First-principles data

Q: What does LDA give for tetragonal MnMoSr2O6 in P4/mmm, No. 123?
A: The volume per atom is 11.4 Å^3/atom.
When MnMoSr2O6 (P21/c) is measured, the volume is 12.81 Å³/atom (diffraction).

Task: estimate the PET-OMAD-S (machine-learned potential) result for orthorhombic silver chromate in Cmcm, No. 63.
Answer: volume per atom 13.4 Å^3/atom
As measured, Ag2CrO4 (Pnma) has a volume of 13.99 Å³/atom (diffraction).

Task: estimate the PBEsol result for tetragonal Hf2CaPbO6 in P4/mmm, No. 123 (at 3 GPa).
Answer: change in cell volume -1.600 %

Q: What does MACE-MPA-0 (machine-learned potential) give for Mn2Au in I4/mmm (remark: not the ground state; without LO-TO splitting)?
A: The ω_max(Γ) is 166 cm⁻¹.

Task: estimate the LDA result for orthorhombic Ti2S3O in Amm2, No. 38 (-0.8% uniaxial strain along [010]) (remark: doubtful: it includes the strain energy of another functional's geometry).
Answer: strain energy Es -0.704 meV atom⁻¹

Task: estimate the LDA result for tetragonal SnInCo2 in P4mm, No. 99 (at 4 GPa).
Answer: net spin moment 0.42 μB per atom

Q: What does PBE+D3 give for monoclinic AlGa3P3As in Cm, No. 8 (+2% biaxial strain in the (001) plane)?
A: The volume per atom is 21.8 Å^3/atom.

Q: What does PBEsol give for α-PbO2-type SnO2 in Pbcn (-2.25% uniaxial strain along [100])?
A: The computed band-gap energy is 1.27 eV.
As measured, SnO2 (Pbcn) has a band gap of 3.74 eV (film, optical transmission).

Q: What does PBE give for cubic lead hafnate in Pm-3m, No. 221 (on the lattice of PbTiO3) (remark: doubtful)?
A: The lowest zone-centre optic mode frequency (negative when imaginary) is -149.0 cm⁻¹.

Task: estimate the PBEsol result for monoclinic TiZr3Si4 in Pm, No. 6 (-3% uniaxial strain along [010]).
Answer: electronic density of states near the Fermi level (within about 0.2 eV) 0.300 states/eV per atom, strain energy Es 9.826 meV atom⁻¹ and applied uniaxial stress (σ > 0 for tension) -6.070 GPa

Task: estimate the PET-OMAD-S (machine-learned potential) result for Sc2Pt3Si2 in Pbam (+2.25% biaxial strain in the (010) plane, other dimensions held).
Answer: strain energy Es 18.91 meV atom⁻¹ and mean in-plane normal stress in the tension-positive convention 8.073 GPa

Task: estimate the PBEsol result for Mg6PAs3 in R-3m.
Answer: volume per atom 22.9 Å^3/atom

Task: estimate the GW (G0W0 from PBE) result for tetragonal AlBN2 in P-4m2, No. 115 (+2% biaxial strain in the (100) plane, other dimensions held).
Answer: computed band-gap energy 4.34 eV

Task: estimate the HSE06 result for trigonal Zn2CdMgO4 in P3m1, No. 156 (+2.25% uniaxial strain along [11-20]).
Answer: computed Eg (direct) 1.862 eV

Task: estimate the r²SCAN result for antifluorite potassium oxide (remark: doubtful).
Answer: mh* (harmonic average over directions) 4.216 mₑ

Task: estimate the GFN1-xTB (tight binding) result for TaSi3C2Ge2 in P3m1.
Answer: bulk elastic modulus 68 GPa

Task: estimate the PBE result for Hf3GeO8 in C2/m.
Answer: ρ_calc 8.524 g/cc, average nearest-neighbor distance ⟨dNN⟩ 1.996 angstrom, a-axis lattice constant 9.481 angstrom, lattice parameter b 6.326 angstrom, length of lattice vector c 4.782 angstrom and conventional unit cell angle β 90.22 deg

Task: estimate the PBE result for orthorhombic Ni3Pd2PtCo2 in Pmm2, No. 25.
Answer: net spin moment 0.89 μB per atom

Q: What does PBEsol give for α-TeO2 in P41212 (-1.2% uniaxial strain along [110]) (remark: doubtful)?
A: The average nearest-neighbor distance ⟨dNN⟩ is 1.920 angstrom and the shortest O–neighbor distance in the first coordination shell is 1.920 angstrom.

Task: estimate the RPBE result for tetragonal SnPb4Se5 in I4/mmm, No. 139 (+2% biaxial strain in the (001) plane).
Answer: strain energy Es 8.120 meV atom⁻¹ and mean in-plane normal stress in the tension-positive convention 1.930 GPa

Task: estimate the PBE result for hexagonal PbMgLa2 in P63/mmc, No. 194.
Answer: electronic density of states near the Fermi level (within about 0.2 eV) 0.780 states/eV per atom

Q: What does PBEsol give for hexagonal CSiO4 in P63, No. 173?
A: The volume per atom is 11.6 Å^3/atom.

Task: estimate the LDA (VWN) result for cubic perovskite strontium ferrate(IV).
Answer: net spin moment 0.67 μB per atom
In the lab, it shows a saturation moment per atom of 0.7 μB (in a saturating field, 4 K, pulsed-field magnetization along [111]).

Task: estimate the PBEsol result for monoclinic Mo3WTa4N8 in C2/m, No. 12.
Answer: electronic density of states near the Fermi level (within about 0.4 eV) 0.392 states/eV per atom